DFT results

* Hf₃Zr₂C₄N (space group Cm, #8): PBEsol shortest bond length from Zr to its first coordination sphere 2.299 Å, maximum distance from Zr to its first-shell neighbors 2.332 Å
* AgReO4 (space group I41/a), +3.6% biaxial strain in the (100) plane: PBEsol energy relative to the unstrained structure 5.899 meV per atom, mean in-plane normal stress in the tension-positive convention 1.884 GPa
* WMo (space group Cmmm, #65), ε_biax = -4.5% in the (001) plane: revTPSS density of states N(E) averaged over approximately EF ± 0.2 eV 0.534 states/eV per atom, mean carrier speed at the Fermi energy 8.044 10⁵ m/s, energy relative to the unstrained structure 124.4 meV per atom, mean in-plane normal stress in the tension-positive convention -30.20 GPa
* Fe₂CoPt₂ (space group I4mm, #107): PBEsol largest atomic spin magnetic moment 2.725 Bohr magnetons
* Bi3P (space group Cm): AM05 (remark: doubtful) density of states N(E) averaged over approximately EF ± 0.2 eV 0.058 states/eV per atom
* VFeSi (space group Pnma, #62): PBE magnetic moment per atom 0.1 Bohr magnetons per atom
* Li8ZrO6 (space group R-3): LDA calculated energy gap 4.9 eV
* ZrPtSi (space group P4₂22, #93), ε_[100] = +1%, uniaxial: r²SCAN density of states N(E) averaged over approximately EF ± 0.4 eV 0.590 states/eV per atom
* ZrTaNb₅N₇ (space group Cm, #8): PBE formation energy from the elements -1.3 eV atom⁻¹
* BeSiP₂ (space group P6̄m2, #187): PET-OMAD-S (machine-learned potential) (remark: doubtful: it includes the strain energy of another functional's geometry) formation energy from the elements 0.4 eV atom⁻¹
* Hf₅ZrN₆ (space group C2/m, #12), (001) biaxial strain, ε∥ = -3%, ε⊥ = 0: PBEsol density of states N(E) averaged over approximately EF ± 0.4 eV 0.278 states/eV per atom, energy relative to the unstrained structure 46.41 meV per atom, mean in-plane normal stress in the tension-positive convention -22.92 GPa
* ScBi2FeO6 (space group R3), +2% biaxial strain in the (0001) plane, other dimensions held: PBE (remark: doubtful) conduction-band effective mass 3.58 m0
* C15 HfZn₂ (space group Fd3̄m, #227): PBEsol density of states N(E) averaged over approximately EF ± 0.2 eV 1.126 states/eV per atom
* Ga₅As₄Sb (space group R3m, #160), ε_biax = -1% in the (101̄0) plane: PBE lattice constant c 50.15 Å, ρ 5.190 g/cm3, mean nearest-neighbour distance 2.488 Å, shortest bond length from As to its first coordination sphere 2.462 Å, maximum distance from As to its first-shell neighbors 2.517 Å, out-of-plane strain normal to (101̄0) 0.617 %
* PbPdHfO4 (space group I4mm): HSE06 calculated energy gap 1.6 eV
* 2H-SiC: PBE (remark: without LO-TO splitting) highest Γ-point phonon frequency 815 cm^-1 [lab value: SiC (3-layer polytype, F-43m): highest zone-centre phonon 795 cm⁻¹ (Raman)]
* HfSnCl₈ (space group P2, #3): PET-OMat-S+D3(BJ) (machine-learned potential) (remark: without LO-TO splitting) highest Γ-point phonon frequency 378 cm^-1
* Hg₃SeTe₂ (space group P3̄m1, #164): PET-OMAD-S (machine-learned potential) (remark: without LO-TO splitting) highest Γ-point phonon frequency 114 cm^-1
* Ba₂TiSnO₆ (space group P4/mmm, #123): PBEsol unit cell dimension a 4.060 Å, lattice constant c 8.086 Å, ρ 6.694 g/cm3, mean nearest-neighbour distance 2.164 Å
* TaNbC₂ (space group P4/mmm, #123): r²SCAN average volume per atom 11 Å³ per atom
* cubic TiO₂ (space group Fm3̄m, #225): PBEsol (remark: doubtful) elastic stiffness constant C11 629.9 GPa
* Ni3Sn2Bi2 (space group C2/m), -2% biaxial strain in the (010) plane: r²SCAN energy relative to the unstrained structure 6.764 meV per atom, mean in-plane normal stress in the tension-positive convention -3.018 GPa
* GeCSi2O8 (space group P3), at 5 GPa: r²SCAN conduction-band effective mass 0.72 m0
* Si₃CGe₂ (space group I4̄m2, #119): LDA (remark: doubtful) density of states N(E) averaged over approximately EF ± 0.2 eV 0.074 states/eV per atom